Calculated properties

Task: estimate the GGA-PBEsol result for RuCu2Al6 (space group I4/mmm) (biaxially strained by -1.5% in the (001) plane).
Answer: density of states within about 0.2 eV of the Fermi level 0.390 states/eV per atom and mean in-plane stress, positive in tension -2.397 GPa

Q: What does PBE0 give for YInAlN3 (space group P21) (+1.2% shear strain between [100] and [010])?
A: The calculated smallest direct gap is 4.056 eV.

Q: What does MACE-MPA-0 (machine-learned potential) give for B20-type MnGe ((001) plane strained biaxially by +1.5%, remaining dimensions unchanged)?
A: The energy relative to the unstrained cell is 5.235 meV/atom and the mean in-plane stress, positive in tension is 3.998 GPa.

Q: What does PET-OMat-S (machine-learned potential) give for Ca3AsSb (space group Pm-3m) (uniaxial strain ∥ [110]: -2.4%) (remark: without LO-TO splitting)?
A: The top optical phonon is 314 cm-1.

Q: What does r²SCAN give for AlGa3P4 (space group P-43m)?
A: The volume is 20.3 Å³/atom.

Q: What does MACE-MPA-0 (machine-learned potential) give for LiAgClBr (space group P4/mmm) (+2.4% biaxial strain in the (100) plane, other dimensions held) (remark: without LO-TO splitting)?
A: The top optical phonon is 127 cm-1.

Experiment gives GaBO3 (R-3c) a = 4.566, c = 14.176 Å (single crystal, 100 K, single-crystal X-ray diffraction).
Task: estimate the GGA-PBEsol result for calcite-type GaBO3.
Answer: lattice constant a 4.590 Å, lattice constant c 14.17 Å, density 4.952 g/cm³, mean distance to the nearest neighbour 1.505 Å, shortest distance from Ga to its first shell of neighbours 1.996 Å and longest distance from Ga to its first shell of neighbours 1.996 Å

Q: What does GGA-PBE give for CsCl-type CuSc?
A: The density of states within about 0.2 eV of the Fermi level is 0.701 states/eV per atom, the mean Fermi velocity is 4.818 10⁵ m/s, the shear modulus (Hill average) is 40.71 GPa, the Young's modulus (Hill average) is 105.8 GPa, the elastic constant C11 is 130.9 GPa and the elastic constant C12 is 66.71 GPa.

Task: estimate the r²SCAN result for alpha-CdSO4 (biaxially strained by +3% in the (100) plane).
Answer: mean electron mass 0.45 m_e

Experiment gives Zn2InGaO5 (P63/mmc) a band gap of 3.16 eV (powder, diffuse reflectance).
Task: estimate the HSE06@PBE result for Zn2InGaO5 (space group P6_3/mmc).
Answer: calculated band gap 2.87 eV

Q: What does PBE0 give for MnSe (space group R-3m) (fixed MnS cell)?
A: The largest spin moment on one atom is 4.287 μB.

Task: estimate the GGA-PBE result for YFe3Ga2 (space group P6/mmm).
Answer: energy of formation -0.25 eV/atom